First-principles data

In3P2As(100) surface (space group Imm2), d_slab = 8.4 Å | PBE0 | theoretical smallest direct gap 2.484 eV
monoclinic GaAlO3(110) surface, d_slab = 5.8 Å | HSE06@PBE | theoretical smallest direct gap 4.896 eV [expt.: GaAlO3 (alloy, R-3c): band gap 6.45 eV (film, XPS energy-loss onset)]
BiSbSe3 (space group R3m), free-standing 2D crystal, number of layers: 2 | HSE06+D3(BJ) | theoretical smallest direct gap 0.735 eV
In3PAs2 (space group P3m1), (11-20) surface, 4.3 Å film | HSE06 hybrid DFT | theoretical smallest direct gap 2.354 eV [expt.: bulk In3PAs2 (alloy, F-43m): band gap 0.7 eV (0 K, transmission edge and photoluminescence)]
PbSb2O6-type calcium metaantimonate(11-20) surface, d_slab = 10.5 Å | PBE+D4 | theoretical smallest direct gap 1.713 eV
Ga4Te2SeS (space group Cm), sheet, 2 layers | HSE06@PBE | theoretical smallest direct gap 1.790 eV
HfSnO4(110) surface (space group I41/amd), d_slab = 9.6 Å | r2SCAN meta-GGA | theoretical smallest direct gap 2.622 eV
antifluorite rubidium selenide (space group Fm-3m) | r2SCAN+rVV10 | theoretical smallest direct gap 2.499 eV
6H-CdI2 (space group P3m1) | HSE06 hybrid DFT | theoretical smallest direct gap 3.420 eV [expt.: CdI2 (P63mc): smallest direct gap 3.8 eV (at an unstated temperature, by optical reflectivity, on a single crystal)]
thortveitite-type Mg2As2O7 (space group C2/m) | r2SCAN meta-GGA | theoretical smallest direct gap 3.695 eV
cassiterite (tin dioxide), (001)-oriented surface, d_slab = 6.5 Å | HSE06@PBE | theoretical smallest direct gap 2.210 eV [expt.: SnO2 (P42/mnm): band gap 3.7 eV (n-type)]
Cs2O6BrCl(010) surface (space group Cm), d_slab = 9.6 Å | HSE06@PBE | theoretical smallest direct gap 5.790 eV
Zn3S2Se(010) surface (space group Cc), d_slab = 17.2 Å | PBE+D3 | theoretical smallest direct gap 2.292 eV
wurtzite cadmium sulfide | DFT (PBEsol) | theoretical smallest direct gap 0.967 eV [expt.: band gap 2.4 eV (bulk)]
Ge2PBr (space group Pmn21), free-standing 2D crystal, number of layers: 2 | HSEsol | theoretical smallest direct gap 1.691 eV
GaTe (space group R3m), sheet, 1 layer | HSE06@PBE | theoretical smallest direct gap 2.531 eV [expt.: GaTe (P63/mmc): smallest direct gap 1.45 eV (film, optical transmission)]